Task: estimate the PET-MAD-S 1.6 (machine-learned potential) result for ordered PbS<sub>0.5</sub>Se<sub>0.5</sub> in P2/m.
Answer: Hill shear modulus 24.90 GPa, E<sub>Hill</sub> 64.38 GPa, Poisson's ratio from the Hill-averaged bulk and shear moduli 0.293, longitudinal sound velocity v<sub>l</sub> (polycrystalline) 3.311 km/s, shear sound speed (polycrystalline) 1.792 km/s and Debye temperature from elastic constants 195.8 K

Task: estimate the PET-MAD-S 1.6 (machine-learned potential) result for ordered SnS<sub>0.4</sub>Te<sub>0.6</sub> in I4/mmm.
Answer: enthalpy of formation -0.3 eV per atom

Task: estimate the WC result for ordered CdS<sub>0.5</sub>Se<sub>0.5</sub> in P3m1.
Answer: effective mass of electrons 0.07 m₀

Task: estimate the PET-OMat-S (machine-learned potential) result for the Co-Rh compound Co<sub>9</sub>Rh in Amm2.
Answer: enthalpy of formation 0.0 eV per atom

Q: What does PBE give for the Mn-Cu-Co-Ni compound MnCuCoNi<sub>5</sub> in Pmmm?
A: The electronic DOS in a window of about ±0.2 eV centered on the Fermi energy is 1.011 states/eV per atom, the near-E<sub>F</sub> spin polarization is -25.54 % and the maximum atom-resolved spin moment is 2.874 μB.

Q: What does PBEsol give for Zn<sub>5</sub>MgSe<sub>3</sub>Te<sub>3</sub> in P3m1?
A: The incompressibility is 52 GPa.

Task: estimate the MACE-MPA-0 (machine-learned potential) result for cubic strontium tin oxide in Pm-3m (pressure: 2.5 GPa).
Answer: cell volume per atom 14 Å³ per atom
Measurements on SrSnO3 (Pnma) at ambient pressure find a volume of 13.07 Å³/atom (diffraction).

Q: What does r2SCAN give for hafnium tantalum titanium oxide (HfTaTi<sub>2</sub>O<sub>8</sub>) in Pmmm (-0.5% equibiaxial strain in (001))?
A: The electronic DOS in a window of about ±0.4 eV centered on the Fermi energy is 0.350 states/eV per atom, the near-E<sub>F</sub> spin polarization is 51.65 %, the maximum atom-resolved spin moment is 0.473 μB, the ΔE vs. the undeformed cell is 1.213 meV atom⁻¹ and the average of the two in-plane principal stresses (tension taken as positive) is -3.053 GPa.

Task: estimate the SevenNet-l3i5 (machine-learned potential) result for the Pd-Pt-Ga-Al compound PdPtGaAl in P4mm (remark: doubtful: it relaxed to a cell whose proportions differ from the given one's by over 8%).
Answer: min. optical phonon freq. at Γ (imag. as negative) 43.05 cm^-1

Task: estimate the SCAN result for Co2FeAl in Cmcm.
Answer: electronic DOS in a window of about ±0.4 eV centered on the Fermi energy 0.266 states/eV per atom, near-E<sub>F</sub> spin polarization 55.87 % and maximum atom-resolved spin moment 2.882 μB
When CoFe0.5Al0.5 (Pm-3m) is measured, the ordered moment is 2.68 μB (film, 10 nm, for Fe, 300 K, XMCD sum rules).

Q: What does revTPSS give for wurtzite CdTe in P63mc?
A: The enthalpy of formation is -0.4 eV per atom.
Measurements on CdTe (zincblende, F-43m) find a formation enthalpy of -22.1 kcal/mol.

Task: estimate the PBE result for R8 elemental silicon in R-3 (uniaxial [0001] strain of -0.5%).
Answer: average Poisson strain 0.090 %

Task: estimate the PBE result for CdFeCs<sub>2</sub>Si<sub>6</sub>N<sub>6</sub> in Fm-3m.
Answer: effective mass of electrons 0.82 m₀

Task: estimate the PBEsol result for a two-dimensional crystal of zirconium tin telluride (ZrSnTe<sub>4</sub>).
Answer: electronic DOS in a window of about ±0.2 eV centered on the Fermi energy 0.325 states/eV per atom

Q: What does PBE give for potassium tin chloride (KSn<sub>2</sub>Cl<sub>5</sub>) in I4/mcm (pressure: 4 GPa)?
A: The static dielectric constant κ is 36.

Task: estimate the PBE+D3(BJ) result for ordered W<sub>0.5</sub>Mo<sub>0.5</sub>O<sub>2</sub> in P-6m2.
Answer: enthalpy of formation -1.9 eV per atom